Mo2P4TaW (Amm2, No. 38) | r²SCAN | energy of formation -0.7 eV/atom
Al8BaCa (Cmmm, No. 65) | LDA (remark: doubtful: it includes the strain energy of another functional's geometry) | energy of formation -0.2 eV/atom
InO7ScSi2 (C2, No. 5) | LDA | energy of formation -3.1 eV/atom
Zn4Se2TeS (I-42m) | LDA | energy of formation -0.6 eV/atom
W2CrMoO12 (P4) | r²SCAN (remark: doubtful: it includes the strain energy of another functional's geometry) | energy of formation -2.0 eV/atom
FeMnP2Te6 (R3, No. 146), freestanding sheet, thickness 1 layer | r2SCAN+rVV10 (remark: doubtful: it includes the strain energy of another functional's geometry) | energy of formation 0.1 eV/atom
vacancy-ordered double perovskite Rb2TeCl6 (Fm-3m) | r²SCAN (remark: doubtful: it includes the strain energy of another functional's geometry) | energy of formation -1.5 eV/atom; vs measured: formation enthalpy = -1237 kJ/mol, or -1.425 eV/atom (single crystal, 298 K)
chalcopyrite CuInTe2 | optB86b-vdW (remark: doubtful: it includes the strain energy of another functional's geometry) | energy of formation -0.2 eV/atom; vs measured: formation enthalpy = -107.1 kJ/mol
Al3In2Sb5 (Imm2, No. 44) | PET-MAD-S 1.6 (machine-learned potential) | energy of formation -0.2 eV/atom
Ge3PbSSeTe2 (Pmm2, No. 25) | rev-vdW-DF2 (remark: doubtful: it includes the strain energy of another functional's geometry) | energy of formation -0.3 eV/atom
hexagonal GeO2 | PBE+D3(BJ) (remark: doubtful: it includes the strain energy of another functional's geometry) | energy of formation -1.7 eV/atom; vs measured: formation enthalpy = -131.7 kcal/mol (quartz type)
La8O4S5Se3 (P1, No. 1) | PBEsol+D3(BJ) (remark: doubtful: it includes the strain energy of another functional's geometry) | energy of formation -2.7 eV/atom
CGePb2 (R3m, No. 160) | GGA-PBE | energy of formation 1.0 eV/atom
CN2Nb4Si (I4/mmm, No. 139) | r²SCAN | energy of formation -0.5 eV/atom
Co10Fe3Ni (P3m1, No. 156) | MACE-MPA-0 (machine-learned potential) | energy of formation 0.0 eV/atom
Ir2PtNiSi4 (Pm) | GGA-PBE | energy of formation -0.7 eV/atom
layered hexagonal AlN (P63/mmc) | PET-OMat-S (machine-learned potential) | energy of formation -1.4 eV/atom; vs measured: AlN (wurtzite, P63mc): formation enthalpy = -318.4 kJ/mol, or -1.65 eV/atom (300 K)
Sc2Se2Te (R3m), sheet, 1 layer | rev-vdW-DF2 | energy of formation -1.5 eV/atom
AsGe2P (Cm, No. 8), freestanding sheet, thickness 1 layer | r2SCAN+D3(BJ) (remark: doubtful: it includes the strain energy of another functional's geometry) | energy of formation 0.0 eV/atom
famatinite-type Cu3SbSe4 | r²SCAN (remark: doubtful: it includes the strain energy of another functional's geometry) | energy of formation -0.2 eV/atom; vs measured: formation enthalpy = -178 kJ/mol (at 298 K, by electromotive force measurements)
InGaAl2Se6 (Pm) | r2SCAN+D3(BJ) (remark: doubtful: it includes the strain energy of another functional's geometry) | energy of formation -0.8 eV/atom
AlNbO8ScTa (Cm, No. 8) | GGA-PBEsol | energy of formation -3.1 eV/atom
NaTl (Fd-3m, No. 227) | GGA-PBE (remark: doubtful: it includes the strain energy of another functional's geometry) | energy of formation -0.1 eV/atom; vs measured: formation enthalpy = -9 kcal/mol (298 K)
NbO4Y (P2/c, No. 13) | MACE-MPA-0+D3(BJ) (machine-learned potential) | energy of formation -3.3 eV/atom